When CuLiS (P6₃/mmc) is calculated with vdW-DF-cx, the volume per atom is 14.5 Å³ per atom.
We ran r²SCAN on Ag₅YSb (P4/mmm) and found that its volume per atom is 21.8 Å³ per atom.
We ran BLYP on CuBC₄N₄ (P-43m) ([001] axis strained uniaxially by -4.5%) and found that its volume per atom is 16.4 Å³ per atom.
When AlMg₂Ca₃ (P4/mmm) is calculated with PET-MAD-S 1.6 (machine-learned potential), the volume per atom is 29.6 Å³ per atom.
We ran Stillinger-Weber (force field) on Zn2SSe (P-4m2) and found that its volume per atom is 21.3 Å³ per atom.
When VZr₃CN (Imm2) is calculated with LDA, the volume per atom is 14.8 Å³ per atom.
When Ga₂NSb (Pmc2₁) (at 6 GPa) is calculated with SOGGA, the volume per atom is 17.3 Å³ per atom.
We ran r²SCAN on Nb3W2V (P4/mmm) and found that its volume per atom is 16.5 Å³ per atom.
When K2SnHfTe3Se (Pm) is calculated with SevenNet-l3i5 (machine-learned potential), the volume per atom is 33.7 Å³ per atom.
When InSc₃N₄ (Pmmm) (biaxially strained by -1.2% in the (010) plane) is calculated with PET-OMat-S+D3(BJ) (machine-learned potential), the volume per atom is 11.4 Å³ per atom.
We ran GGA-PBEsol on Tl4SbBi3 (P-43m) and found that its volume per atom is 39.4 Å³ per atom.
We ran rSCAN on ZrNH (F-43m) and found that its volume per atom is 10.4 Å³ per atom.
When Pb₂Fe (Fmmm) is calculated with r²SCAN, the volume per atom is 22.9 Å³ per atom.
We ran AM05 on AlZnNi₃Ca (P2/m) ([100] axis strained uniaxially by -1.5%) and found that its volume per atom is 14.5 Å³ per atom.
When Ag₄PdRh (Pmmm) is calculated with HSE, the volume per atom is 16.5 Å³ per atom.
We ran GGA-PBEsol on hexagonal Mn₃Ge (P6₃/mmc) ([0001] axis strained uniaxially by -2.25%) and found that its volume per atom is 11.4 Å³ per atom.
When SnS (Pnma) is calculated with r²SCAN (remark: doubtful: it relaxed to a cell whose proportions differ from the given one's by over 8%), the volume per atom is 25.6 Å³ per atom. In experiments on SnS (Pnma), the volume is 24.31 Å³/atom (diffraction).
We ran r2SCAN+D3(BJ) on WNbTa₄ (C2/m) (biaxially strained by +0.8% in the (010) plane) and found that its volume per atom is 17.5 Å³ per atom.
We ran LDA on CuInLa₂Si₂ (P-6m2) and found that its volume per atom is 22.2 Å³ per atom.
We ran r2SCAN+rVV10 on Ge₂S₃Se (Pm) (biaxially strained by +1% in the (100) plane) and found that its volume per atom is 20.9 Å³ per atom.
When GaPtYSc (Amm2) is calculated with r2SCAN+SOC, the volume per atom is 21.0 Å³ per atom.
We ran optB88-vdW on Pb₄SSe₂Te (P2/m) (biaxially strained by +0.8% in the (001) plane) and found that its volume per atom is 31.3 Å³ per atom.
We ran GGA-PBEsol on Cu₂TiPt (Cmmm) and found that its volume per atom is 13.4 Å³ per atom.
We ran Stillinger-Weber (force field) on ZnHg₂Cd₂Se₅ (Cm) (biaxially strained by -1.5% in the (001) plane) and found that its volume per atom is 26.4 Å³ per atom.